DFT results

BaReF6 (barium rhenium fluoride) [R-3m, No. 166] by HSE06 hybrid DFT -> calculated maximum gap around the Fermi energy 4.042 eV, calculated ε(lowest unoccupied) − ε(highest occupied) 4.042 eV, maximum site-projected spin moment 2.690 μB
RbAuI4O12 [C2], neutral I vacancy (site 2 of 2), 36-atom cell by DD-PBE0 -> calculated maximum gap around the Fermi energy 4.250 eV, calculated ε(lowest unoccupied) − ε(highest occupied) 4.250 eV, net magnetic moment of the simulation cell (spin only) 1 μB; vs expt.: undoped RbAuI4O12 (C2): band gap 2.5 eV
ordered InP0.375As0.625 [R3m, No. 160], As_P^{0} defect (site 2 of 3), supercell size: 48 atoms by r2SCAN0 -> calculated maximum gap around the Fermi energy 1.498 eV, calculated ε(lowest unoccupied) − ε(highest occupied) 1.498 eV
BaSn3O4 (barium tin oxide) [P-62c, No. 190], Li_Sn defect, 1 out of 12 by DFT (PBEsol) -> calculated maximum gap around the Fermi energy 1.861 eV, calculated ε(lowest unoccupied) − ε(highest occupied) 0.000 eV
CdZn2STe2 [C222, No. 21], Cu_i^{0} defect, supercell size: 24 atoms by TASK -> calculated maximum gap around the Fermi energy 0.708 eV, calculated ε(lowest unoccupied) − ε(highest occupied) 0.000 eV
BeZnSi2As4 [I-4] by HSE06 hybrid DFT -> calculated maximum gap around the Fermi energy 1.788 eV, calculated ε(lowest unoccupied) − ε(highest occupied) 1.788 eV
cubic CaSiO3 perovskite [Pm-3m, No. 221] by CAM-B3LYP -> calculated maximum gap around the Fermi energy 9.230 eV, calculated ε(lowest unoccupied) − ε(highest occupied) 9.230 eV
FeCl4 (iron chloride) [Cmmm, No. 65], V_Cl^{0} defect (1-fold site), supercell size: 40 atoms by HSE06 hybrid DFT -> calculated maximum gap around the Fermi energy 0.779 eV, calculated ε(lowest unoccupied) − ε(highest occupied) 0.779 eV, net magnetic moment of the simulation cell (spin only) 3 μB, maximum site-projected spin moment 4.011 μB
BaWO4 (barium tungsten oxide) [C2/c, No. 15], P_O defect, 1 out of 16 by HSE06 hybrid DFT -> calculated maximum gap around the Fermi energy 1.854 eV, calculated ε(lowest unoccupied) − ε(highest occupied) 1.433 eV, net magnetic moment of the simulation cell (spin only) 1 μB, maximum site-projected spin moment 0.412 μB
Sr2LuBiO6 (strontium lutetium bismuth oxide) [C2/m, No. 12] by MN15 -> calculated maximum gap around the Fermi energy 5.011 eV, calculated ε(lowest unoccupied) − ε(highest occupied) 5.011 eV
Pb5Ge3O11 [P3, No. 143], Sb_Pb defect (site 7 of 9), 1 out of 15 by WC -> calculated maximum gap around the Fermi energy 1.982 eV, calculated ε(lowest unoccupied) − ε(highest occupied) 0.137 eV; vs expt.: undoped Pb5Ge3O11 (P3): band gap 3.2 eV (single crystal, approximate)
pyrite-type PtN2 by r2SCAN+rVV10 -> calculated maximum gap around the Fermi energy 1.730 eV, calculated ε(lowest unoccupied) − ε(highest occupied) 1.730 eV
MgTl2Cl4 (magnesium thallium chloride) [C2/m, No. 12], O_Cl defect (2-fold site), 12.5% O doping by RS-DDH -> calculated maximum gap around the Fermi energy 3.499 eV, calculated ε(lowest unoccupied) − ε(highest occupied) 3.499 eV, net magnetic moment of the simulation cell (spin only) 1 μB, maximum site-projected spin moment 0.857 μB
Zn3WN4 [Pmn21], P substituting for N (site 3 of 3), 12.5% P by DFT-LDA -> calculated maximum gap around the Fermi energy 1.825 eV, calculated ε(lowest unoccupied) − ε(highest occupied) 1.825 eV; vs expt.: undoped Zn3WN4 (Pmn21): band gap 4.0 eV (powder, diffuse reflectance)
ZnGa2O4 spinel, Hf_Zn defect, 12.5% Hf doping by HSE06 hybrid DFT -> calculated maximum gap around the Fermi energy 3.844 eV, calculated ε(lowest unoccupied) − ε(highest occupied) 0.000 eV
Sr2ScNbO6 [C2/m] by HSE06 hybrid DFT -> calculated maximum gap around the Fermi energy 4.549 eV, calculated ε(lowest unoccupied) − ε(highest occupied) 4.549 eV